DFT results

compound, symmetry, case, functional, remark, result, experiment
FrSeO2F, "P21/m, no. 11", -, r²SCAN, doubtful: the cell isn't fully relaxed, calculated smallest direct gap 4.011 eV, -
Ac2NOCl, "P3m1, no. 156", -, r²SCAN, -, lattice parameter a 4.232 angstrom; unit cell dimension c 7.555 angstrom, -
Na2UO4, "Pbam, no. 55", "magnesium replacing sodium (Mg_{Na}), 1 out of 8", r²SCAN, -, substitutional energy -0.85 eV, -
Au3NbTe4, "P-43m, no. 215", "lead replacing gold (Pb_{Au}), 1 out of 12", r²SCAN, -, "doped-site bond distance d_avg, averaged over the 4 nearest neighbours 3.054 angstrom; relative change in volume per atom 6.408 %", -
Zr2MoRh, "P4/mmm, no. 123", "tungsten replacing molybdenum (W_{Mo}), 1 out of 8", r²SCAN, -, "lattice parameter a 3.307 angstrom; unit cell dimension c 6.612 angstrom; doped-site bond distance d_avg, averaged over the 8 nearest neighbours 2.869 angstrom; relative change in volume per atom 0.079 %", -
MgAg3In3, "R-3, no. 148", -, HSE, doubtful: it includes the strain energy of another functional's geometry, enthalpy of formation -0.10 eV/atom, -
BaAu3Si, "I4mm, no. 107", -, GGA-PBEsol, -, density of electronic states g(E) within roughly 0.4 eV on either side of the Fermi level 0.418 states/eV per atom, -
La2IrPd, "Fm-3m, no. 225", "(110)-oriented surface, film thickness 5.0 Å", SOGGA, -, density of electronic states g(E) within roughly 0.2 eV on either side of the Fermi level 0.598 states/eV per atom, -
MgRuCo2C, "P4/mmm, no. 123", "neutral vacancy on the magnesium sublattice (V_{Mg}), 30 atoms per supercell", BEEF-vdW, -, density of electronic states g(E) within roughly 0.4 eV on either side of the Fermi level 0.967 states/eV per atom; DOS spin polarization near E_F -49.88 %; net μ_spin per cell 13.07 μ_B; largest atomic spin magnetic moment 1.041 μ_B, -
SrGa2Te4, "Cccm, no. 66", "silver replacing strontium (Ag_{Sr}), 1 out of 4", HSE, -, substitutional energy 4.81 eV, -
Ta2PdS6, C2/m, -, BEEF-vdW, -, density of electronic states g(E) within roughly 0.4 eV on either side of the Fermi level 0.118 states/eV per atom, -
Rb4KF5, I4/m, "(001) surface, 11.1 Å film", HISS, -, E_vac − E_VBM 7.98 eV, -
ZrRhNiIn, F-43m, "Ga substituting for In, 1 in 8", r²SCAN, -, density of electronic states g(E) within roughly 0.4 eV on either side of the Fermi level 0.748 states/eV per atom, -
KAg3Te2, "C2/m, no. 12", "(110)-oriented surface, film thickness 8.6 Å", HSE, -, calculated smallest direct gap 1.598 eV, -
TiVC, I-4m2, "neutral C vacancy (next to 4 Ti and 2 V), 30-atom cell, from the pure elements", r²SCAN, -, E_form 2.56 eV, -
Zr2VPdN, "P4/mmm, no. 123", "carbon replacing nitrogen (C_{N}), 1 out of 6", BEEF-vdW, -, DOS spin polarization near E_F -15.13 %; largest atomic spin magnetic moment 0.920 μ_B, -
LaIrSbO, P4/nmm, "(101) surface, 7.6 Å film", HSE, -, calculated band-gap energy 0.00 eV, -
TiAl2, "Pmmn, no. 59", "(010)-oriented surface, film thickness 5.6 Å", GGA-PBEsol, -, E_surf 1.68 J m⁻², -
Ta2Mo2S3Se5, "Cm, no. 8", -, mTASK, -, density of electronic states g(E) within roughly 0.4 eV on either side of the Fermi level 0.289 states/eV per atom, -
YbCr2Si2, "I4/mmm, no. 139", -, SevenNet-l3i5 (machine-learned potential), -, atomic volume 15.9 A^3/atom, -
ZrSe3, P21/m, -, rVV10, -, atomic volume 24.8 A^3/atom, volume 23.74 Å³/atom (diffraction)
PbSnS2, "P3m1, no. 156", "neutral vacancy on the sulfur sublattice (V_{S}) (next to 3 Pb), 36 atoms per supercell", HSE, -, density of electronic states g(E) within roughly 0.4 eV on either side of the Fermi level 0.069 states/eV per atom, -
CsCNSe, "Pnma, no. 62", "(100)-oriented surface, film thickness 8.1 Å", HSE, -, E_surf 0.09 J m⁻², -
Bi6TeO12, R-3, "Ge substituting for Bi, 16.7% Ge", MS-PBEl, -, calculated widest DOS gap near the Fermi level E_F 1.065 eV; calculated occupied-unoccupied gap 1.065 eV, -
ScNiCu, "Cmcm, no. 63", "(100)-oriented surface, film thickness 5.9 Å", HSEsol, -, work function Φ 3.99 eV, -
V2CSi, "P63/mmc, no. 194", "neutral silicon-on-vanadium antisite defect (Si_{V}), 32 atoms per supercell", LAK, -, density of electronic states g(E) within roughly 0.4 eV on either side of the Fermi level 0.533 states/eV per atom, -
TiSi2C3, "Cm, no. 8", "neutral vacancy on the titanium sublattice (V_{Ti}) (site 2 of 2), 48 atoms per supercell", HSE, -, average displacement of first-nearest-neighbor atoms away from the defect site -0.214 angstrom; maximum host-atom displacement Δr_max 0.928 angstrom, -
GeF2, "P212121, no. 19", -, r²SCAN+rVV10, -, lattice parameter b 5.118 angstrom, "a = 4.682, b = 5.158, c = 8.312 Å (diffraction, on the paper's own axes)"
Si2CSn, "Ama2, no. 40", -, PET-OMAD-S (machine-learned potential), -, atomic volume 17.3 A^3/atom, -
MgRu2Ge2, "I4/mmm, no. 139", -, r²SCAN+SOC, -, density of electronic states g(E) within roughly 0.2 eV on either side of the Fermi level 0.218 states/eV per atom, -
NbCo4Ni, "F-43m, no. 216", "neutral nickel-on-cobalt antisite defect (Ni_{Co}), 24 atoms per supercell", AM05, -, density of electronic states g(E) within roughly 0.4 eV on either side of the Fermi level 1.463 states/eV per atom; DOS spin polarization near E_F -55.51 %; net μ_spin per cell 16.58 μ_B; largest atomic spin magnetic moment 1.180 μ_B, -
BaSrTl2I6, "R3, no. 146", "neutral vacancy on the iodine sublattice (V_{I}) (site 1 of 2), 30-atom cell, chemical potentials of the pure elements", HSE, -, E_form 3.47 eV, -